Simulation summary

When Si5C7 (Cm) is calculated with GFN1-xTB (tight binding), the DOS within ~0.4 eV of EF is 0.118 states/eV per atom. When hcp Nb (P63/mmc) is calculated with PET-MAD-S 1.6 (machine-learned potential), the volume per atom is 19 A^3/atom. In the lab, Nb (Im-3m) shows a volume of 17.98 Å³/atom (diffraction). We ran DFT (r2SCAN) on cubic PbRbI3 (Pm-3m) and found that its volume per atom is 51 A^3/atom. We ran TPSS on a 2D form of Sb2S3 and found that its electron affinity is 4.1 eV. We ran DFT-PBEsol on GeS2 (Pa-3) (using the SnS2 cell parameters) and found that its DOS within ~0.4 eV of EF is 0.651 states/eV per atom. When W2BSi (P-6m2) (on the lattice of W2CSi) is calculated with PET-MAD-S 1.6 (machine-learned potential), the bulk modulus B0 is 283 GPa. We ran DFT-PBEsol on MgTiO3 (P4mm) and found that its lowest zone-center optical phonon frequency (negative if imaginary) is 86.70 cm⁻¹. When GeS (R3m) is calculated with rev-vdW-DF2, the computed minimum direct energy gap is 0.450 eV. Experimentally, GeS (Pnma) has a smallest direct gap of 1.59 eV (single crystal, 295 K, photoreflectance). When AlGa5P4As2 (Cm) (biaxial ε∥ = -1.5%, (100) plane) is calculated with DFT-PBEsol, the maximum distance from As to its first-shell neighbors is 2.429 Å and the lattice strain perpendicular to the (100) planes is 1.364 %. We ran DFT-PBE on a 2D form of Sc2Sb2SeS2Te3 and found that its avg. NN distance rNN is 2.712 Å, its thickness d from the bottommost to the topmost atom is 7.239 Å, its unit cell dimension a is 4.049 Å, its unit-cell edge length b is 7.080 Å and its avg. NN distance at the Sc site (6 neighbors) is 2.834 Å. We ran DFT-PBE on InOF (Fddd) and found that its unit cell dimension a is 7.170 Å, its unit-cell edge length b is 8.503 Å, its unit-cell edge length c is 10.36 Å, its ρ is 6.303 g/cm³ and its avg. NN distance rNN is 2.170 Å. When it is measured, a = 7.039, b = 8.356, c = 10.186 Å (diffraction, on the paper's own axes) and the density is 6.6 g/cm³. When Zn2SeTe (P3m1) is calculated with DFT-PBEsol (remark: without LO-TO splitting), the top zone-centre optical mode is 214 cm⁻¹. We ran LAK on L21 SnFe2Ti (biaxial ε∥ = -0.5%, (001) plane) and found that its E(ε) − E(0) is 1.061 meV atom⁻¹ and its half-trace of the in-plane stress tensor (compression negative) is -2.178 GPa. We ran DFT-PBE on VTaO5 (Pm) (under 3 GPa) and found that its directionally averaged hole effective mass (harmonic mean) is 1.801 m₀. We ran DFT (LDA) on L1₂-ordered AgPt3 (biaxial ε∥ = +0.5%, (110) plane) and found that its volume per atom is 15 A^3/atom. When unstrained AgPt3 (Pm-3m) is measured, the volume is 14.83 Å³/atom (diffraction). When Ga2AlN3 (P3m1) (+3% uniaxial strain along [11-20]) is calculated with PW91, the directionally averaged hole effective mass (harmonic mean) is 0.448 m₀, the E(ε) − E(0) is 8.258 meV atom⁻¹ and the uniaxial normal stress (compression negative) is 7.537 GPa. When As2Te3 (C2/m) is calculated with SevenNet-l3i5+D3(BJ) (machine-learned potential), the volume per atom is 27 A^3/atom. When it is measured, the volume is 28.25 Å³/atom (diffraction). When NbHfO4 (P4/mmm) is calculated with SCAN (remark: doubtful: it includes the strain energy of another functional's geometry), the ΔHf is -3.2 eV atom⁻¹. When CuAg2O3 (C2/c) (under uniaxial strain of +4.5% in the [100] direction, other dimensions fixed) is calculated with MACE-MPA-0 (machine-learned potential), the E(ε) − E(0) is 14.55 meV atom⁻¹ and the uniaxial normal stress (compression negative) is 7.469 GPa. When InScN2 (P4/mmm) is calculated with PW91, the computed minimum direct energy gap is 0.956 eV. We ran DFT-PBE on a 2D form of SnVSe4 and found that its DOS within ~0.2 eV of EF is 0.370 states/eV per atom. When a 2D form of HfSe2 (+1.6% in-plane uniaxial strain perpendicular to the shortest lattice vector) is calculated with MACE-MPA-0 (machine-learned potential), the E(ε) − E(0) is 2.055 meV atom⁻¹ and the 2D uniaxial stress σ (positive in tension) is 0.975 N/m. We ran PET-OMAD-S (machine-learned potential) on InScY2N4 (P4mm) and found that its ΔHf is -1.4 eV atom⁻¹. When ZrTaCN (P3m1) (+1.2% [1-100] uniaxial strain) is calculated with DFT-PBEsol, the avg. transverse strain εT is -0.251 %.